| Compound | Symmetry | Theory | Volume [Å³ per atom] | expt. |
|---|---|---|---|---|
| delafossite CuAlO2 | R-3m | SevenNet-0 (machine-learned potential) | 10.2 | volume 10.04 Å³/atom (diffraction) |